DFT-r2SCAN predicts that ScBi2SbS6 (P1) (+1.2% uniaxial strain along [001]) has a strain energy per atom of 0.535 meV per atom and a tension-positive uniaxial stress of 0.486 GPa. SevenNet-l3i5 (machine-learned potential) predicts that MgZn4S4Te (P1) has a cell volume per atom of 22.5 Å^3/atom. vdW-DF-cx gives NaAsSe2 (R-3m) a calculated smallest direct gap of 1.333 eV. In the lab, NaAsSe2 (Pc) shows a band gap of 1.75 eV (powder, optical absorption edge). DFT-HSE06 gives MgZnO2 (Cmmm) (-1.5% biaxial strain in the (001) plane) a calculated E_gap of 3.74 eV. When Mg0.5Zn0.5O (alloy) is measured, the band gap is 4.5 eV (film). DFT-r2SCAN gives BaSrCu3O5 (Amm2) (-3% biaxial strain in the (001) plane, other dimensions held) a DOS within ~0.2 eV of EF of 0.307 states/eV per atom and a mean in-plane stress (negative in compression) of -8.162 GPa. DFT-PBEsol gives MgVRu2 (P4/mmm) a bulk modulus K of 179 GPa. DFT-PBEsol predicts that CsK2InCl6 (R3) has a lowest optical-branch frequency at the BZ center (negative for an imaginary mode) of 40.45 1/cm, an average ε∞ of 2.563, a mean long-wavelength refractive index of 1.601 and a birefringence (ne − no) of -0.005. DFT-PBEsol gives InGa2AlAsP3 (Cm) a cell volume per atom of 22.0 Å^3/atom. DFT-r2SCAN predicts that Zr3GeSn2 (P3m1) has a density of 6.300 g/cm³, an average nearest-neighbor distance ⟨dNN⟩ of 2.787 Å, a lattice parameter a of 3.870 Å, a c lattice constant of 11.86 Å and an average distance from the Zr site to its 4 nearest neighbors of 2.824 Å. r²SCAN+D3(BJ)-ATM predicts that delafossite CuGaO2 (R-3m) has a lowest optical-branch frequency at the BZ center (negative for an imaginary mode) of 132.3 1/cm, an average ε∞ of 5.487, a mean long-wavelength refractive index of 2.342 and a birefringence (ne − no) of -0.313. DFT-r2SCAN gives L10 AuCu (P4/mmm) a cell volume per atom of 14.5 Å^3/atom. In the lab, it shows a volume of 14.39 Å³/atom (diffraction). SOGGA11 gives SrCa (R-3m) a cell volume per atom of 58.2 Å^3/atom. HSE06+D3 gives Ca2Ga2S5 (P-3m1) a cell volume per atom of 22.8 Å^3/atom. DFT-PBEsol gives magnesium metagermanate (C2/m) an electron band mass of 0.34 m_e. DFT-PBEsol predicts that Ga2AsBi (I-42d) (remark: without LO-TO splitting) has a highest Γ-point phonon frequency of 245 1/cm. rSCAN gives ZrPtPdZn (F-43m) an E_f of -0.81 eV/atom. PET-OMat-S (machine-learned potential) predicts that Pb3CdS2Se2 (R3m) has a Voigt–Reuss–Hill shear modulus of 18.20 GPa, an E_Hill of 48.77 GPa, a C11 of 71.18 GPa, a C12 of 41.64 GPa, a C13 of 39.62 GPa and a C33 of 71.72 GPa. DFT-PBEsol gives LiTlZrF6 (P312) (+1.5% biaxial strain in the (0001) plane) a calculated smallest direct gap of 5.635 eV. MACE-MPA-0 (machine-learned potential) gives LaPdMnGe2 (I-4m2) a lowest optical-branch frequency at the BZ center (negative for an imaginary mode) of 74.19 1/cm. DFT-r2SCAN gives SnGe (Pmna) a DOS within ~0.4 eV of EF of 0.092 states/eV per atom. DFT-PBEsol predicts that K2PdS2 (Immm) has a lowest optical-branch frequency at the BZ center (negative for an imaginary mode) of 87.62 1/cm. DFT-PBEsol gives ZnPbP2 (P-4m2) a bulk modulus K of 65 GPa. PBEsol+D3(BJ) gives sodium metaantimonite (C2/c) an average ε∞ of 4.455 and a mean long-wavelength refractive index of 2.111. DFT-r2SCAN predicts that GeSe2 (P63mc) (-4.5% biaxial strain in the (0001) plane) has a DOS within ~0.2 eV of EF of 0.225 states/eV per atom. PET-OMAD-S (machine-learned potential) predicts that ZrNb (P4/nmm) has an E_f of 0.03 eV/atom. DFT-PBEsol gives Cd2MgHg2ZnS6 (Cm) (-2% biaxial strain in the (001) plane) a strain energy per atom of 4.566 meV per atom and a mean in-plane stress (negative in compression) of -1.563 GPa. DFT-r2SCAN gives tristrontium dibismuthide (R-3) (remark: without LO-TO splitting) a highest Γ-point phonon frequency of 139 1/cm. DFT-r2SCAN predicts that CsLi2BiBr6 (R-3) (+1% biaxial strain in the (10-10) plane, other dimensions held) has a lowest optical-branch frequency at the BZ center (negative for an imaginary mode) of 29.38 1/cm, an average ε∞ of 2.988 and a mean long-wavelength refractive index of 1.729. SevenNet-l3i5 (machine-learned potential) predicts that CaLuNO (Pmma) has an E_f of -2.27 eV/atom. DFT-PBEsol gives fcc copper (+0.5% biaxial strain in the (110) plane) a λe-ph of 0.121 and an electronic MFP λe (T = 300 K) of 40.54 nm. Measurements on unstrained Cu (Fm-3m) find an electron–phonon coupling constant of 0.13 (tunnelling). PET-OMAD-S (machine-learned potential) predicts that VCu (Cmmm) has an E_f of 0.18 eV/atom. DFT-r2SCAN gives Ba2SrO3 (Immm) a largest Ba–ligand distance in the first coordination shell of 2.826 Å.